Calculated properties

Au4Mg3In5 in P-43m, no. 215 by PET-OMat-S (machine-learned potential) -> E_f -0.37 eV/atom
tin(II) bromide (SnBr2) in C2/m, no. 12, at p = 4 GPa by HSE06 -> calculated electronic band gap 1.92 eV [measured: SnBr2 (Pnma) at ambient pressure: band gap 3.4 eV]
AgCaCoH6 in F-43m, no. 216 by r²SCAN -> static εr 11.2
Al2BiSbO8 in Immm, no. 71 by HSE12 -> electron band mass 0.28 m0
MgTi5 in P-6m2, no. 187, at p = 10 GPa by EAM (force field) -> cell volume per atom 17.0 Å^3/atom
KLuO2 in R-3m by r²SCAN -> min. optical phonon freq. at Γ (imag. as negative) 104.2 cm⁻¹, mean electronic dielectric constant ε∞ 3.427, direction-averaged n(0) 1.851, birefringence Δn (ne − no) -0.142
NaLaTe2 in R-3m, no. 166 by r²SCAN -> static εr 14.3
CaIrSn in P4/nmm, no. 129 by r²SCAN+SOC -> D(E) averaged from about 0.2 eV below to about 0.2 eV above EF 0.485 states/eV per atom
ordered CuGaSe1.5S0.5 in C2, no. 5, at p = 1 GPa by evGW0@r²SCAN -> calculated Eg (direct) 1.189 eV [measured: CuGaSe1.5S0.5 (alloy, I-42d) at ambient pressure: optical gap 1.67 eV (absorption)]
AgAlSnS4 in I-4, no. 82 by PBEsol -> cell volume per atom 23.2 Å^3/atom
B3N2P in Imm2, +1.2% biaxial strain in the (100) plane by HSE06 -> calculated electronic band gap 1.37 eV
Sr2YAlAg2Se6 in Cm, no. 8 by HSE06 -> calculated electronic band gap 1.42 eV
2H delafossite GaCuO2 by MS0 -> calculated electronic band gap 1.06 eV [measured: GaCuO2 (phase not stated): optical gap 3.6 eV (direct absorption edge, at F and L points)]
NbMo2 in Cmcm, no. 63 by HISS+SOC -> calculated electronic band gap 0.00 eV
MoPt2-type WPt2, at p = 4 GPa by r²SCAN -> min. optical phonon freq. at Γ (imag. as negative) 112.9 cm⁻¹
In3Al3P2Sb4 in P3m1 by r²SCAN -> calculated electronic band gap 0.00 eV
PtAuSn4 in P4/mmm by PET-OMat-S (machine-learned potential) -> bulk modulus B0 69 GPa
ordered Cd0.2Zn0.8S0.2Se0.8 in Imm2, no. 44 by r²SCAN -> E_f -0.84 eV/atom
ZrV2B2 in I4/mmm, no. 139 by PBEsol (remark: without LO-TO splitting) -> highest-frequency Γ mode without LO–TO splitting 742 cm⁻¹
Ga3B4P7 in I-4m2, no. 119, at p = 3 GPa by PBEsol -> calculated electronic band gap 0.20 eV
ordered MgZn0.25Cd0.75In in P-43m, no. 215 by PBEsol -> min. optical phonon freq. at Γ (imag. as negative) 57.25 cm⁻¹
Ni2VPO7 in Cm by HISS (remark: without LO-TO splitting) -> highest-frequency Γ mode without LO–TO splitting 1132 cm⁻¹
ordered Sc0.5In0.5N in P4/nmm, no. 129, (001) plane strained biaxially by -1.5% by SevenNet-0 (machine-learned potential) -> total energy per atom referenced to zero strain 5.360 meV/atom, average in-plane stress (tensile positive) -4.869 GPa
1T-SnSe2 in P-3m1, +1% uniaxial strain along [0001] by rev-vdW-DF2 -> min. optical phonon freq. at Γ (imag. as negative) 117.6 cm⁻¹, Tr(κL)/3 at 300 K 5.012 W/(m·K), κL perpendicular to c at 300 K 6.968 W/(m·K), lattice thermal conductivity in the c direction at 300 K 1.101 W/(m·K), isotropic average of the lattice thermal conductivity tensor at 300 K in the absence of isotopic disorder 5.088 W/(m·K) [measured: unstrained SnSe2 (P-3m1): thermal conductivity 0.9 W/(m K) (single crystal, along c, 300 K, laser flash), thermal conductivity 6.9 W/(m K) (single crystal, in the basal plane, 300 K, laser flash)]